DD-r²SCANH predicts that Tl2SCl4IBr in I4mm has a calculated band gap of 2.74 eV. GGA-PBEsol gives Al$_5$As$_4$Sb in I-4m2 (-1% uniaxial strain along [001]) (remark: without LO-TO splitting) a highest phonon wavenumber at q = 0 (without LO–TO splitting) of 373 cm-1. GGA-PBEsol predicts that VIr$_2$Zn in P4/mmm has a V/N of 13.5 Å^3/atom. LDA gives Sr$_2$SiS$_4$ in Ama2 (remark: doubtful: it includes the strain energy of another functional's geometry) a ΔH$_f$ of -1.69 eV/atom. HSE predicts that La$_2$CaTiO$_6$ in R-3 (on the lattice of La2PbTiO6) has a calculated smallest valence-to-conduction band gap at the same k-point of 4.800 eV. PBEsol on HSE06 bands with spin–orbit coupling gives MgZnO2 in P3m1 (+3% uniaxial strain along [0001]) an isotropic average of the electron mobility at T = 300 K of 215.1 cm2/V·s, an electron mobility along the stress direction at 300 K of 188.0 cm2/V·s and an average electron mobility perpendicular to the stress at 300 K of 228.7 cm2/V·s. Experimentally, unstrained Au (Fm-3m) has a volume of 16.88 Å³/atom (293 K, diffraction). vdW-DF3-opt2 gives Au in Fm-3m (+2% uniaxial strain along [110]) a V/N of 17.5 Å^3/atom. WC gives Sb$_4$GaNAs$_4$ in I-4 (on the lattice of In4GaNAs4) a density of states within about 0.2 eV of the Fermi energy of 0.439 states/eV per atom. HSEsol gives HfNi$_2$Si$_2$ in I4/mmm (remark: without LO-TO splitting) a highest phonon wavenumber at q = 0 (without LO–TO splitting) of 523 cm-1. GGA-PBEsol predicts that LaAlTa2O8 in Cmmm has a calculated smallest valence-to-conduction band gap at the same k-point of 2.566 eV. rVV10 predicts that Mo$_3$S$_3$Se$_2$Te in P3m1 (+0.8% uniaxial strain along [1-100]) has a calculated band gap of 0.00 eV. MS-B86bl predicts that B$_3$PAsSb in P3m1 (-0.75% biaxial strain in the (0001) plane) has a V/N of 14.4 Å^3/atom. Experimentally, unstrained SiC (R3m) has a volume of 10.36 Å³/atom (diffraction). PET-OMat-S (machine-learned potential) gives SiC (silicon carbide) in Imm2 (-1.6% biaxial strain in the (100) plane) a V/N of 10.7 Å^3/atom. LDA predicts that ZrTi2RuN4 in R3m has a density of states within about 0.2 eV of the Fermi energy of 0.254 states/eV per atom. HSE predicts that MoAlB$_4$ in Immm has a calculated band gap of 0.00 eV. GGA-PBEsol predicts that BaY$_2$O$_4$ (barium yttrium oxide) in Fd-3m has a ΔH$_f$ of -3.40 eV/atom. r²SCAN gives CaCd$_2$Zn$_2$Te$_5$ in R3m (+1.5% uniaxial strain along [0001]) a calculated smallest valence-to-conduction band gap at the same k-point of 1.146 eV. PBEsol+D3(BJ) predicts that CsInSe$_2$ in C2/c has a V/N of 32.9 Å^3/atom. r²SCAN gives SrCaO$_4$ in C2 a conduction-band effective mass of 1.16 mₑ. r²SCAN predicts that ZrVNi2Ge4 in P4mm has a density of states within about 0.2 eV of the Fermi energy of 0.449 states/eV per atom, a DOS spin polarization near E$_F$ of -28.89 % and a maximum atom-resolved spin moment of 0.970 μ_B. GGA-PBEsol gives La$_3$In$_2$Al in P-3m1 a density of states within about 0.2 eV of the Fermi energy of 0.540 states/eV per atom, a shear modulus (VRH average) of 24.19 GPa, an E$_{VRH}$ of 63.22 GPa, an elastic stiffness constant C$_{11}$ of 101.8 GPa, an elastic stiffness constant C$_{12}$ of 36.69 GPa and an elastic stiffness constant C$_{13}$ of 25.08 GPa. HSE gives InAl$_4$PAs$_4$ in Imm2 a ΔH$_f$ of -0.58 eV/atom. PET-OMAD-S (machine-learned potential) gives WMo$_4$ in C2/m (remark: without LO-TO splitting) a highest phonon wavenumber at q = 0 (without LO–TO splitting) of 246 cm-1. r²SCAN+rVV10 gives cubic Laves phase TaCo$_2$ a ΔH$_f$ of -0.13 eV/atom.